Simulation summary

1. beta-Si3N4, +0.5% axial strain in the [0001] direction: DFT-PBE average transverse strain -0.089 %
2. In2CS in R3m, -1% biaxial strain in the (0001) plane: DFT-PBEsol strain energy 2.522 meV/atom, mean biaxial stress (tension positive) -1.888 GPa
3. Ba2ZrPbO6 in I4/m: MS2 computed bandgap energy 2.4 eV
4. CuCrS2 in R3m, (0001)-plane biaxial strain: +2%, cell clamped out of plane: DFT-PBEsol (remark: doubtful: the gap is so narrow that the bands may be inverted) average electron effective mass 0.64 m_0
5. ScInO3 in R32, -3% biaxial strain in the (0001) plane: DFT-PBE a-axis lattice constant 5.287 Å, lattice parameter c 15.06 Å, calculated density 5.676 g/cc, nearest-neighbor distance averaged over all atoms 2.084 Å, d_min(O–first shell) 2.059 Å, longest O bond length in the first coordination shell 2.270 Å
6. Sr2VAlO5 in Ima2: PBE+U volume 14 Å³ per atom
7. LuYO3 in P3m1: DFT-PBEsol computed minimum vertical band gap 4.407 eV
8. SnPb2C3 in Imm2: DFT-PBEsol (remark: without LO-TO splitting) maximum zone-center phonon frequency (no LO-TO splitting) 603 cm^-1
9. Li2TaNbO6 in R-3, +2% biaxial strain in the (0001) plane: mBJ computed bandgap energy 3.6 eV
10. AlB3N4 in Imm2, 1 GPa: PBE+D3(BJ) a-axis lattice constant 2.635 Å, b 12.87 Å, lattice parameter c 4.701 Å, calculated density 2.406 g/cc, nearest-neighbor distance averaged over all atoms 1.498 Å, d_min(B–first shell) 1.365 Å
11. zinc-blende GaN in F-43m: DFT-PBEsol Hill-averaged shear modulus GH 98.68 GPa, E_VRH 254.2 GPa, elastic stiffness coefficient c11 275.3 GPa, elastic stiffness coefficient c12 161.9 GPa, elastic stiffness coefficient c44 143.0 GPa; vs lab value: C11 = 285 GPa (4.7 K, picosecond acoustics); GaN (F-43m): Young's modulus = 293 GPa (film, Berkovich nanoindentation), C12 = 149 GPa (film, 515 nm, 295 K, surface Brillouin scattering), C44 = 157.7 GPa (film, 515 nm, 295 K, surface Brillouin scattering); GaN (P63mc): shear modulus = 123 GPa (isotropic average of measured elastic constants)
12. TiGeO4 in Pmmm: DFT-PBE average electron effective mass 0.47 m_0
13. KLaIrO4 in I4mm: DFT-r2SCAN (remark: doubtful: it includes the strain energy of another functional's geometry) ΔHf -2.1 eV atom⁻¹
14. rock-salt VN: LAK ΔHf -1.1 eV atom⁻¹; vs lab value: formation enthalpy = -217.3 kJ/mol (B1)
15. Bi2FeAlO6 in R3: DFT-r2SCAN (remark: not the ground state) volume 12 Å³ per atom
16. ordered WS1.5Se0.5 in Pmm2: DFT-HSE06 (remark: doubtful: it includes the strain energy of another functional's geometry) energy relative to the ordered Pmn21 structure 1.243 meV/atom
17. RbMg2AsSe in I-4m2: DFT (LDA) (remark: doubtful) directionally averaged hole effective mass (harmonic mean) 0.948 m_0
18. VHfCN in P4/mmm: DFT-PBEsol ΔHf -1.0 eV atom⁻¹
19. ordered Ga0.25Al0.75N in Cm: DFT-PBEsol average electron effective mass 0.27 m_0
20. NiAs-type CrSb, collinear AFM, moments changing sign from one (0001) plane to the next: DFT-PBEsol a-axis lattice constant 4.121 Å, lattice parameter c 5.221 Å, calculated density 7.516 g/cc, nearest-neighbor distance averaged over all atoms 2.662 Å; vs lab value: CrSb (P63/mmc): a = 4.108, c = 5.44 Å (diffraction), density = 7.11 g/cm³
21. InN in F-43m, -3% isotropic strain within the (001) plane: PBE+D3(BJ) volume 16 Å³ per atom; vs lab value: unstrained InN (P63mc): volume = 15.39 Å³/atom (diffraction)
22. Ba2FeNbO6 in Amm2, collinear AFM, moments changing sign from one (100) plane to the next: DFT-PBE calculated density 6.274 g/cc, nearest-neighbor distance averaged over all atoms 2.142 Å
23. Li2InCl5 in I4/m: DFT (LDA) volume 21 Å³ per atom
24. In5Al3P4As4 in Cm: PBE+D3(BJ) computed minimum vertical band gap 0.590 eV
25. Sc5GaN6 in C2/m, on the lattice of Sc5InN6: PBE0+D3(BJ)-ATM computed bandgap energy 2.1 eV
26. FeB2 in Pnma: GW (G0W0 from PBE) computed bandgap energy 0.5 eV
27. TiTaC2 in R-3m, -1.5% biaxial strain in the (0001) plane: DFT-PBEsol electronic DOS in a window of about ±0.2 eV centered on the Fermi energy 0.293 states/eV per atom, mean Fermi speed 6.886 10⁵ m/s, strain energy 9.608 meV/atom, mean biaxial stress (tension positive) -9.944 GPa
28. NaLiVNbS6 in R3: MACE-MPA-0 (machine-learned potential) (remark: without LO-TO splitting) maximum zone-center phonon frequency (no LO-TO splitting) 388 cm^-1
29. RbCl in Pm-3m, -0.5% biaxial strain in the (110) plane: HSE06@PBE computed bandgap energy 6.5 eV; vs lab value: unstrained RbCl (Fm-3m): band gap = 8.3 eV
30. Nb2MnSi6 in C222, +3% isotropic strain within the (001) plane: DFT-PBEsol electronic DOS in a window of about ±0.2 eV centered on the Fermi energy 0.239 states/eV per atom, spin polarization near the Fermi level -42.33 %, maximum site-projected spin moment 1.389 μB, strain energy 25.66 meV/atom, mean biaxial stress (tension positive) 9.463 GPa
31. InAlNSb in P3m1, +1.5% [11-20]/[1-100] shear strain: PBEsol+D3 electronic DOS in a window of about ±0.2 eV centered on the Fermi energy 0.238 states/eV per atom
32. InGaO3 in Cm, -1.5% biaxial strain in the (100) plane: DFT-PBE average electron effective mass 0.17 m_0